Q: What does r²SCAN give for CuMgSe3 [C2/c]?
A: The V/N is 22.9 Å³/atom.

Q: What does r2SCAN+rVV10 give for ZnBeGe2N4 [I-4]?
A: The V/N is 10.2 Å³/atom.

Q: What does r²SCAN give for CaSc4Si3O13 [P63]?
A: The V/N is 11.1 Å³/atom.

Task: estimate the r²SCAN result for YNi3Si2 [P6/mmm].
Answer: V/N 13.7 Å³/atom

Q: What does r²SCAN give for MgCuAl2 [Cmcm]?
A: The V/N is 16.2 Å³/atom.
In experiments on it, the volume is 16.55 Å³/atom (diffraction).

Q: What does r²SCAN give for NaTc3As2 [C2/m]?
A: The V/N is 18.1 Å³/atom.

Task: estimate the HSE06+D3 result for PbHfO3 [R-3].
Answer: V/N 16.2 Å³/atom
In the lab, PbHfO3 (Pbam) shows a volume of 13.97 Å³/atom (diffraction).

Task: estimate the r2SCAN+rVV10 result for ε-Ti2N [P42/mnm].
Answer: V/N 12.2 Å³/atom
As measured, it has a volume of 12.37 Å³/atom (diffraction).

Task: estimate the r²SCAN result for Mg2InSbN4 [Pc].
Answer: V/N 14.0 Å³/atom

Task: estimate the GGA-PBEsol result for orthorhombic IrSi.
Answer: V/N 14.0 Å³/atom
When it is measured, the volume is 13.99 Å³/atom (diffraction).

Task: estimate the r²SCAN result for CuIrO4 [Cmmm].
Answer: V/N 10.2 Å³/atom

Q: What does r²SCAN give for Fe5Sn [P-3m1]?
A: The V/N is 13.1 Å³/atom.

Task: estimate the r²SCAN result for HfCoGa5 [P4/mmm].
Answer: V/N 15.7 Å³/atom

Task: estimate the r²SCAN result for TiAl3-type HfGa3.
Answer: V/N 16.8 Å³/atom
Measurements on it find a volume of 17.01 Å³/atom (diffraction).

Q: What does r²SCAN give for Ni2Ru [C2/m]?
A: The V/N is 11.6 Å³/atom.

Q: What does r²SCAN give for ScTe5 [P-1]?
A: The V/N is 33.6 Å³/atom.